Computed values

When monoclinic AlTaO4 (aluminum tantalate) (space group C2/m, no. 12) is calculated with PBE0@PBE, the calculated direct gap Eg,dir is 7.032 eV.

We ran PBEsol on orthorhombic bismuth ruthenium iron oxide (Bi2RuFeO6) (space group Pmm2, no. 25) (remark: doubtful) and found that its net spin moment is 0.3 Bohr magnetons per atom.

When cubic LaAlO3 (space group Pm-3m) (at 9 GPa) is calculated with GW (G₀W₀@PBE), the calculated direct gap Eg,dir is 5.026 eV. As measured, LaAlO3 (R-3c) at ambient pressure has a band gap of 5.6 eV (single crystal, optical measurement).

When tetragonal ordered Cd0.5Zn0.5Se (space group I-42d, no. 122) is calculated with Stillinger-Weber (force field), the single-crystal elastic constant C44 is 36.94 GPa, the isotropic Poisson ratio (VRH) is 0.285, the longitudinal wave speed cL in a polycrystal is 4.249 km s⁻¹, the vt (polycrystal) is 2.329 km s⁻¹ and the Debye temperature from elastic constants is 264.0 K.

When trigonal ordered Mg0.5Zn0.5O (space group P3m1, no. 156) (biaxially strained by -1.5% in the (0001) plane) is calculated with vdW-DF-C09, the E_strained − E_unstrained is 2.637 meV atom⁻¹ and the average in-plane stress (tensile positive) is -2.534 GPa.

We ran rVV10 on rocksalt hafnium nitride (space group Fm-3m, no. 225) and found that its atomic volume is 12 Å3/atom. Measurements on it find a volume of 11.53 Å³/atom (diffraction).

When orthorhombic niobium titanium molybdenum nitride (NbTiMoN3) (space group Amm2, no. 38) (biaxially strained by -1.6% in the (001) plane) is calculated with PBEsol, the density of states N(E) averaged over approximately EF ± 0.2 eV is 0.162 states/eV per atom, the E_strained − E_unstrained is 13.43 meV atom⁻¹ and the average in-plane stress (tensile positive) is -13.10 GPa.

When rhombohedral VS2 (vanadium disulfide) (space group R3m, no. 160) (lattice fixed to that of NbS2) is calculated with PBE+D3(BJ), the c-axis unscreened plasma energy is 1.094 eV, the ρ0λ averaged over transport directions is 36.16 10⁻¹⁶ Ω m², the ρ0λ within the basal plane is 26.63 10⁻¹⁶ Ω m² and the ρ0λ along c is 127.1 10⁻¹⁶ Ω m².

When a nanosheet of CoCl2 (cobalt chloride) is calculated with HSE06, the conduction band minimum below the vacuum level is 3.9 eV.

We ran PBE on Lu2TaNbO8 (space group C2) (remark: doubtful) and found that its average electron effective mass is 3.07 mₑ.

When monoclinic thallium zinc hafnium sulfide (Tl2ZnHfS4) (space group C2/m, no. 12) is calculated with MACE-MPA-0 (machine-learned potential), the atomic volume is 24 Å3/atom.

We ran revTPSS on monoclinic strontium zirconium zinc antimonide (SrZrZn4Sb4) (space group P2/m, no. 10) (biaxially strained by +3% in the (001) plane) and found that its density of states N(E) averaged over approximately EF ± 0.2 eV is 0.502 states/eV per atom.

We ran PET-MAD-S 1.6 (machine-learned potential) on trigonal barium strontium niobium oxide (Ba3SrNb2O9) (space group P-3m1, no. 164) (-1% strain applied along the [0001] axis) and found that its atomic volume is 16 Å3/atom. Measurements on unstrained Ba3SrNb2O9 (P63/mmc) find a volume of 16.33 Å³/atom (diffraction).

We ran r2SCAN on orthorhombic ordered Mg0.4Zn0.6O (space group Imm2, no. 44) (biaxially strained by -3% in the (010) plane) and found that its average electron effective mass is 0.29 mₑ.

We ran PBEsol on monoclinic intermetallic AuAl2Bi2 (space group C2/c, no. 15) (+1% strain applied along the [001] axis) and found that its cell length a is 11.67 angstrom, its b-axis length is 6.224 angstrom, its lattice parameter c is 6.493 angstrom, its D_calc is 9.456 g cm⁻³, its avg. NN distance rNN is 2.694 angstrom and its shortest Al–X distance (X in the first shell) is 2.558 angstrom.

We ran EAM (force field) on orthorhombic intermetallic W2Re (space group Fmmm, no. 69) (biaxially strained by -1% in the (001) plane) and found that its atomic volume is 15 Å3/atom.

We ran PBEsol on spinel mercury chromium sulfide and found that its cell length a is 10.17 angstrom, its D_calc is 5.469 g cm⁻³, its avg. NN distance rNN is 2.400 angstrom, its shortest S–X distance (X in the first shell) is 2.384 angstrom and its maximum distance from S to its first-shell neighbors is 2.497 angstrom. Measurements on HgCr2S4 (Fd-3m) find a = 10.256 Å (normal cubic spinel, 300 K, powder XRD) and a density of 5.32 g/cm³ (spinel).

When cubic intermetallic Co2FeIn (space group Fm-3m, no. 225) (lattice fixed to that of Co2FeAl) is calculated with LAK, the net spin moment is 1.3 Bohr magnetons per atom.

We ran PBE+D4 on trigonal Al3P2As (space group P3m1, no. 156) (remark: doubtful: it includes the strain energy of another functional's geometry) and found that its formation energy per atom is -0.5 eV/atom.

When monoclinic ordered Hf0.5Zr0.5Si0.5Ge0.5 (space group Pm, no. 6) is calculated with PET-OMAD-S (machine-learned potential), the atomic volume is 18 Å3/atom.

We ran PBE on monoclinic copper indium aluminum oxide (Cu3In2AlO6) (space group C2/m, no. 12) and found that its calculated VBM–CBM gap is 0.8 eV.

When monoclinic ordered Mg0.5Cd0.25Zn0.25O (space group C2/m, no. 12) is calculated with MACE-MPA-0 (machine-learned potential), the bulk modulus is 143 GPa.

When K2BaSi4 (space group Ima2) (-0.75% biaxial strain in the (001) plane) is calculated with PBE, the cell length a is 9.960 angstrom, the b-axis length is 19.05 angstrom, the lattice parameter c is 9.038 angstrom, the D_calc is 2.539 g cm⁻³, the avg. NN distance rNN is 2.800 angstrom and the shortest Si–X distance (X in the first shell) is 2.403 angstrom.

We ran PBEsol on monoclinic ordered Hf0.5Ti0.5VO4 (space group Pm, no. 6) (at 8 GPa) and found that its density of states N(E) averaged over approximately EF ± 0.4 eV is 0.392 states/eV per atom, its spin polarization P close to the Fermi level is 92.01 % and its largest single-site spin moment (m_max) is 1.022 Bohr magnetons.